Calculated properties

A15 V<sub>3</sub>As by BEEF-vdW → calculated E<sub>g</sub> 0.00 eV [experimental value: band gap 0 eV (A15, a metal, no gap)]
Cu<sub>3</sub>Ir<sub>2</sub>Pt (P-6m2) by PBEsol → near-Fermi-level density of states (DOS, window half-width ≈ 0.2 eV) 1.086 states/eV per atom
trilithium tantalate (Li<sub>3</sub>TaO<sub>4</sub>) (C2/m), ε<sub>biax</sub> = +2% in the (001) plane by r2SCAN (remark: without LO-TO splitting) → highest Γ-point phonon frequency 762 cm-1
TiGe<sub>3</sub>O<sub>8</sub> (C2/m), same cell size and shape as SnGe<sub>3</sub>O<sub>8</sub> by r2SCAN → mean nearest-neighbour (NN) spacing 1.913 Å, mean distance between the titanium site and the 6 closest atoms 1.972 Å
SnGe3Te4 (P3m1) by r²SCAN+rVV10 → lowest zone-center optical phonon frequency (negative if imaginary) 41.53 cm-1
ordered Sn<sub>0.2</sub>Si<sub>0.8</sub> (C2/m) by r2SCAN → mean distance between the tin site and the 4 closest atoms 2.577 Å
GaPt<sub>2</sub>Mg<sub>4</sub>Ge (P-6m2) by r2SCAN → V/N 17.6 Å3/atom
LiRbTe (P4/nmm) by PET-OMat-S (machine-learned potential) → V/N 33.0 Å3/atom
Mg2Cd3ZnTe6 (C222) by PBEsol (remark: doubtful) → ε<sub>s</sub> 10.2
Al<sub>2</sub>GaP<sub>2</sub>Sb (P3m1) by LDA → calculated E<sub>g</sub> 0.16 eV
BiRuZrLi (F-43m) by PBEsol (remark: without LO-TO splitting) → highest Γ-point phonon frequency 364 cm-1
scheelite-type LuVO4 (I41/a), at 5 GPa by HSE06+BSE (remark: doubtful) → electron–hole binding energy of the lowest direct excitonic state 0.763 eV, E<sub>opt</sub> (first bright exciton) 3.919 eV, index of refraction at 589 nm (excitons included) 2.344
PNO (P3<sub>2</sub>) by LDA → calculated E<sub>g</sub> 5.46 eV
CuNi5B6 (Cm) by PBEsol → near-Fermi-level density of states (DOS, window half-width ≈ 0.4 eV) 0.268 states/eV per atom, Hill shear modulus 80.14 GPa, aggregate Young's modulus Y (VRH) 212.3 GPa, polycrystalline Poisson's ratio ν (Hill average) 0.325, polycrystalline longitudinal elastic wave velocity v<sub>l</sub> 6.785 km s⁻¹, shear sound speed (polycrystalline) 3.456 km s⁻¹
Sn<sub>2</sub>GaCuO<sub>6</sub> (R3) by r2SCAN → V/N 11.3 Å3/atom
Al<sub>4</sub>NSb<sub>3</sub> (I-42m), under uniaxial strain of +4.5% in the [110] direction by r²SCAN-L → V/N 23.2 Å3/atom
InSbS4 (P2/m) by r²SCAN+D3(BJ) → effective mass of electrons 0.54 m₀
GaHg<sub>3</sub>Sr (I4mm), same cell size and shape as SrZn<sub>3</sub>Ga by HSE12 → calculated E<sub>g</sub> 0.00 eV
RaNa<sub>4</sub>P<sub>2</sub> (R-3m), under uniaxial strain of -1% in the [1-100] direction by r²SCAN+D3(BJ)+SOC → V/N 25.4 Å3/atom
dilithium peroxide (LiO) (P-62m) by PBEsol → V/N 8.0 Å3/atom [experimental value: LiO (P63/mmc): volume 8.47 Å³/atom (diffraction)]
ordered Hf<sub>0.5</sub>Zr<sub>0.25</sub>Ti<sub>0.25</sub>O<sub>2</sub> (Cmm2), ε<sub>biax</sub> = +2.4% in the (001) plane by HSEsol → calculated E<sub>g</sub> 4.27 eV
AlNb (P2<sub>1</sub>/m), same cell size and shape as VAl by r2SCAN → calculated E<sub>g</sub> 0.00 eV
Al<sub>2</sub>CaC<sub>2</sub> (P-3m1), 8 GPa by optPBE-vdW → calculated lowest direct band-gap energy E<sub>dir</sub> 1.999 eV
NaCaIrH6 (F-43m) by PBEsol → calculated E<sub>g</sub> 3.28 eV
Au<sub>2</sub>InSb (R-3m), under uniaxial strain of +2.4% in the [1-100] direction, other dimensions fixed by HSE06 (remark: without LO-TO splitting) → highest Γ-point phonon frequency 111 cm-1
ordered Cs<sub>0.25</sub>Rb<sub>0.5</sub>Na<sub>0.25</sub>F (Imm2) by HSE06 (remark: doubtful) → hole effective mass (harmonic mean over directions) 4.162 m₀
CdScAsSe (R3m) by GW (G0W0@r²SCAN) → calculated E<sub>g</sub> 2.42 eV
ZnGa2Se4 (P-42m) by r2SCAN → lowest zone-center optical phonon frequency (negative if imaginary) 77.40 cm-1
Cu<sub>4</sub>CaP<sub>2</sub> (R-3m) by LDA → near-Fermi-level density of states (DOS, window half-width ≈ 0.2 eV) 0.208 states/eV per atom
Al<sub>2</sub>RhRu<sub>2</sub>Nb (P4mm) by PBEsol → C<sub>33</sub> 334.5 GPa, C<sub>44</sub> 105.3 GPa, polarization-averaged intraband plasma energy 4.233 eV, basal-plane Drude plasma energy ħω_p 4.748 eV, ω<sub>p</sub> ∥ c 2.943 eV, ⟨ρλ⟩ (orientational average) 14.21 10⁻¹⁶ Ω m²
Ti2Ag2Cu2InAl (P-4m2) by r²SCAN+rVV10 → formation energy per atom -0.11 eV/atom
Ba2AuO2Cl (R-3m), +2% biaxial strain in the (11-20) plane by r2SCAN → ε<sub>s</sub> 9.0